According to r2SCAN meta-GGA, rock salt InP (space group Fm-3m) (under biaxial strain of -1% in the (001) plane) has an electronic DOS in a window of about ±0.2 eV centered on the Fermi energy of 0.497 states/eV per atom, a mean carrier speed at the Fermi energy of 7.001 10⁵ m/s, a ΔE vs. the undeformed cell of 2.491 meV/atom and an average in-plane normal stress (+ tensile, − compressive) of -1.956 GPa.
At the PET-OMat-S (machine-learned potential) level, LaAlO (space group P4/nmm) ((001) in-plane biaxial strain of +2%, no out-of-plane cell relaxation) shows a ΔE vs. the undeformed cell of 6.596 meV/atom and an average in-plane normal stress (+ tensile, − compressive) of 2.256 GPa.
At the r2SCAN meta-GGA level, CoPtGe8 (space group C222) shows an atomic volume of 16.8 Å^3/atom.
At the PET-OMat-S (machine-learned potential) level, Li3NiH6 (space group C2/m) shows an atomic volume of 7.8 Å^3/atom.
According to DFT-LDA, Ti2MnCdC (space group P4/mmm) (remark: doubtful: it includes the strain energy of another functional's geometry) has a formation energy from the elements of -0.32 eV atom⁻¹.
In the lab, CdTe (zincblende, F-43m) shows a hole mass of 0.66 m_e (77 K). At the PBEsol+D3 level, CdTe (space group R-3m) shows a directionally averaged hole effective mass (harmonic mean) of 0.404 m₀.
At the r2SCAN meta-GGA level, Ti4HfSiN2 (space group P-6m2) shows a formation energy from the elements of -1.17 eV atom⁻¹.
According to DFT (PBEsol), AlB2-type TaB2 (space group P6/mmm) ((10-10) in-plane biaxial strain of +3%, no out-of-plane cell relaxation) has a reflectivity R(λ = 589 nm) of 70.63 %, an index of refraction at 589 nm of 2.014, a k (589 nm) of 4.283, an index of refraction at 193 nm of 2.204 and a k (193 nm) of 2.064.
According to OFR2, Ni5Ag4 (space group I4/mmm) has an electronic DOS in a window of about ±0.2 eV centered on the Fermi energy of 1.125 states/eV per atom, a spin polarization ratio near the Fermi energy of -67.42 % and a maximum local spin moment of 0.525 μ_B.
According to HISS, W2Mo2NbCrC6 (space group Cm) (-2.4% biaxial strain in the (001) plane) has a calculated E_g of 0.00 eV.
According to MACE-MPA-0 (machine-learned potential), HfZrNi4Si4 (space group Cmmm) has a formation energy from the elements of -0.80 eV atom⁻¹.
According to DFT (PBEsol), a sheet of InGa2TeSe2 (+3% uniaxial strain in its plane, at right angles to a shortest lattice vector, other dimensions held) has a calculated E_g of 1.03 eV.
As measured, Mn3Si (Fm-3m) at ambient pressure has an ordered moment of 0.19 μB (single crystal, for Mn, single-crystal neutron diffraction). At the DFT (PBEsol) level, Mn3Si (space group Pm-3n) (at 2 GPa) shows an electronic DOS in a window of about ±0.2 eV centered on the Fermi energy of 1.390 states/eV per atom, a spin polarization ratio near the Fermi energy of 34.89 % and a maximum local spin moment of 0.522 μ_B.
Measurements on V2N (P-31m) find a formation enthalpy of -264.5 kJ/mol (298 K). At the RPA@r²SCAN level, V2N (space group P42/mnm) shows a formation energy from the elements of -0.88 eV atom⁻¹.
At the rVV10 level, CsCoS2 (space group R3m) shows an electron band mass of 0.59 m₀.
According to r²SCAN+D3(BJ), HfTiSnS6 (space group R3) has an atomic volume of 21.6 Å^3/atom.